At the r²SCAN and r²SCAN+rVV10 level, monoclinic Lu(OH)₂Cl [P2₁/m] shows an ε_s of 9.2.

According to r2SCAN, CaO2 [C2/c] has an ε_s of 9.0.

According to r2SCAN, triclinic BaY₂Si₂O₇F₂ [P1̄] has an ε_s of 9.9.

At the r2SCAN level, RbC4N5 [P21/c] shows an ε_s of 4.0.

At the r2SCAN level, orthorhombic Sr₂Pb [Pnma] shows an ε_s of 25.3.

According to r²SCAN and r²SCAN+rVV10, orthorhombic HgCdTe₂ [Pnma] has an ε_s of 11.0.

According to r2SCAN, tetragonal LiCuO [I4/mmm] has an ε_s of 7.9.

At the r²SCAN and HSE06 level, monoclinic BaAg₂RuF₈ [P2/m] shows an ε_s of 8.2.

According to r²SCAN+rVV10 and PBEsol+U, patronite VS₄ has an ε_s of 7.3.

At the r2SCAN level, pyrite-type ZnSe₂ shows an ε_s of 20.9.

According to r²SCAN+rVV10 and HSE06, monoclinic MnP₂S₆ [C2] has an ε_s of 10.6.

At the r²SCAN and r²SCAN+rVV10 level, tetragonal Ba₃SiS₅ [I4/mcm] shows an ε_s of 14.0.

According to r2SCAN, α-AgSbS₂ [C2/c] has an ε_s of 14.8.

At the r2SCAN level, monoclinic TaNbO₂N₂ [C2/m] shows an ε_s of 39.1.

According to r²SCAN and r²SCAN+rVV10, rhombohedral Sb₂TeSe₂ [R3̄m] has an ε_s of 248.0.

According to r2SCAN, α-OsP4 [P21/c] has an ε_s of 19.6.

According to r2SCAN, paracelsian (BaAl₂Si₂O₈) has an ε_s of 6.4. In the lab, BaAl2Si2O8 (phase not stated) shows a static permittivity of 6.36 (ceramic, at microwave frequency).

According to r²SCAN and r²SCAN+rVV10, monoclinic Ba₂SrCaS₄ [P2/m] has an ε_s of 12.1.

According to r²SCAN and r²SCAN+rVV10, Tl2AgI3 [R-3] has an ε_s of 19.2.

At the r2SCAN level, baddeleyite-type TiO₂ shows an ε_s of 26.3. Experimentally, TiO2 (phase not stated) has a static permittivity of 90 (ceramic, typical value, at 60 Hz).

According to r²SCAN and r²SCAN+rVV10, monoclinic Ag₂CdSnSeS₃ [Cm] has an ε_s of 10.4.

According to r²SCAN+U and HSE06, monoclinic RbCrV₂O₇ [P2/c] has an ε_s of 12.7.

According to r²SCAN and r²SCAN+rVV10, demicheleite-(Br) (BiSBr) [Pnma] has an ε_s of 35.4.

According to r2SCAN, hexagonal La(CO₃)F [P6̄2m] has an ε_s of 13.0.

At the r²SCAN+U and HSE06 level, triclinic YFeW₂O₈ [P1̄] shows an ε_s of 20.8.

At the r2SCAN level, Sr5Ta4O15 [P-3c1] shows an ε_s of 34.1. Measurements on Sr5Ta4O15 (P-3m1) find a static permittivity of 41 (powder, microwave resonator).

At the r2SCAN level, orthorhombic Ca₂ScAlSe₅ [Cmc2₁] shows an ε_s of 17.2.

At the r2SCAN level, CuMg2GaSe4 [I-42m] shows an ε_s of 8.5.

At the r2SCAN level, rhombohedral Ca₃TeO₆ [R3̄] shows an ε_s of 8.6.

At the r2SCAN level, monoclinic Zn₃(BO₃)₂ shows an ε_s of 7.4.

According to r²SCAN+U and PBEsol+U, LuNiO3 [P21/c] has an ε_s of 28.8.

According to r²SCAN and r²SCAN+rVV10, C8H7O9Tb [P-1] has an ε_s of 5.4.